Formula & Symmetry & Case & Functional & Remark & Result & expt. \\
\hline
CrGaBr₆ & - & 2D form & DFT-LDA & - & maximum local spin moment 3.138 Bohr magnetons & - \\
Cd2SeS & Pmn21 & +1% biaxial strain in the (001) plane & DFT (PBE) & doubtful & mean electronic dielectric constant ε∞ 7.517; direction-averaged n(0) 2.742 & Cd2SeS (alloy, P63mc): refractive index = 2.35 (film, transmission) \\
TiPt₄Te₆Se₄ & P3m1, No. 156 & (0001)-plane biaxial strain: +2.4% & rev-vdW-DF2 & doubtful & N(E) within ~0.4 eV of EF 0.400 states/eV per atom & - \\
TiPtSe2Te2 & P-3m1 & - & DFT-LDA & - & N(E) within ~0.2 eV of EF 0.670 states/eV per atom; spin polarization near EF 17.93 %; maximum local spin moment 0.121 Bohr magnetons & - \\
CsPbF₂I & Pmmm, No. 47 & - & PET-MAD-S 1.6 (machine-learned potential) & - & atomic volume 31.3 Å³/atom & - \\
manganese aluminum & Pm3̄m, No. 221 & - & DFT (PBE) & - & atomic volume 13.0 Å³/atom & - \\
TiMoN₂ & P6₃/mmc, No. 194 & (0001)-plane biaxial strain: -1% & MACE-MPA-0 (machine-learned potential) & - & energy relative to the unstrained structure 4.726 meV atom⁻¹; avg. in-plane stress (+ = tension) -7.809 GPa & - \\
Ni₂CuSn & F4̄3m, No. 216 & at a pressure of 3 GPa & DFT-LDA & - & N(E) within ~0.2 eV of EF 0.519 states/eV per atom; mean Fermi velocity ⟨vF⟩ 6.476 10⁵ m/s & - \\